Cr6Fe7 [R-3m]
functional: PBEsol+DMFT
theoretical energy gap: 0.00 eV

ordered Zr0.5Ti0.5S2 [P2/m], (100)-plane biaxial strain: +3%
functional: r2SCAN+D3(BJ)
theoretical energy gap: 0.53 eV

AuIn2IrMg4 [P-6m2]
functional: optB88-vdW
theoretical energy gap: 0.00 eV

wolframite-type MgMoO4 [P2/c]
functional: hybrid DFT (HSE06)
theoretical energy gap: 3.93 eV
experiment: MgMoO4 (C2/m): optical gap = 4.97 eV (the energy at which the edge's Urbach tails converge, from 100 to 500 K, by optical absorption, on a single crystal)